Crystal  Symmetry  System  measured  Functional  Remark  Result
rhombohedral Tl4Nb4O13  R3m, #160  -  -  r2SCAN  -  calculated band gap 0.00 eV
tetragonal Ga4Sb3As  I-42m, #121  -  GaAs0.25Sb0.75 (alloy, F-43m): band gap = 0.68 eV (polycrystal, 300 K, optical)  r²SCANh  -  calculated least direct gap 0.92 eV; density 5.53 g/cm³; energy above competing phases 18 meV/atom
spinel Y2CdS4  Fd-3m  -  -  r2SCAN  -  net magnetic moment 0.00 μB/atom
D019 MoIr3(20-21)  -  -  -  r2SCAN  -  work function 5.17 eV
KAg2  P63/mmc  (0001) surface  -  RPA, on RPBE's structures  relaxed again to a volume 13% larger than its try's  adsorption energy of OH in the RPA -0.29 eV
ThCr2Si2-type LaCo2Si2  -  -  -  r2SCAN  -  net magnetic moment 0.00 μB/atom
Sc3Zr2In3  Immm  -  -  r2SCAN  -  formation energy -0.43 eV/atom
rhombohedral ZnGaPS  R3m, #160  Ag_Zn  -  r²SCAN, against HSE06's band edges  -  defect's acceptor level, above the valence-band top 0.52 eV; defect's deepest level, from the nearer band edge 0.52 eV
monoclinic HfZr2C2(131)  C2/m, #12  slab: large  -  r2SCAN  -  adsorption energy of H by r2SCAN -1.031 eV
cubic Mg3Hg12WS16  I-43m, #217  -  -  r²SCAN+rVV10  -  volume 25.0 Å³/atom
β-GaS  P63/mmc  (0001) surface  GaS (P63/mmc): ionisation energy = 6.5 eV (ultraviolet photoemission in ultrahigh vacuum)  r²SCAN+D3  -  semilocal ionisation energy 5.79 eV; semilocal electron affinity 3.89 eV
orthorhombic Ni2SiP  Pbca, #61  -  -  r2SCAN  -  bulk modulus 174 GPa
rhombohedral La9Al5Se21  R3, #146  -  -  HSE06  -  calculated band gap 2.67 eV
orthorhombic Hf4SiC2(023)  Cmcm, #63  -  -  r²SCAN+rVV10  -  work function 3.72 eV
sudburyite (PdSb)  -  (10-10) surface  -  RPBE  -  adsorption energy of H by RPBE 0.18 eV; adsorption energy of O by RPBE 1.53 eV; adsorption energy of H less that of O by RPBE -1.35 eV
tetragonal La5Sb4S  I4/m, #87  -  -  r²SCAN+rVV10  -  bulk modulus 61 GPa
rhombohedral CdHfO3  R-3, #148  -  -  r2SCAN  -  volume 13.1 Å³/atom
orthorhombic LaTa2N4(130)  Cmcm, #63  -  -  r2SCAN  -  work function 2.11 eV
ZrNb5C4  C2/m  interstitial As  -  r2SCAN  -  binding energy of one added As atom -1.22 eV; volume that one added As atom takes up 18.7 Å³; change of the cell's net moment with one As atom added 0.00 μB
orthorhombic BaNi2Al3  Cmcm, #63  -  -  r2SCAN  -  bulk modulus 89 GPa
trigonal NaCu3Sb2  P-3m1, #164  -  -  r2SCAN  -  volume 20.4 Å³/atom
rhombohedral Hf2Ni3Si(01-15)  R-3m, #166  no spin  -  r2SCAN  -  surface energy 2.22 J/m2
wurtzite MgTe  -  -  -  an optimally tuned hybrid (PBE-based)  -  tuned share of exact exchange at short range 43.2 %; spread of the Wannier function that it's tuned on 2.92 Å²
orthorhombic Co2Ni  Pnma, #62  -  -  r2SCAN  -  largest atomic moment 2.01 μB; magnetisation 1.60 T; size of the spin polarisation at Fermi level 68 %; lead of parallel spins over the best other order 161 meV per magnetic atom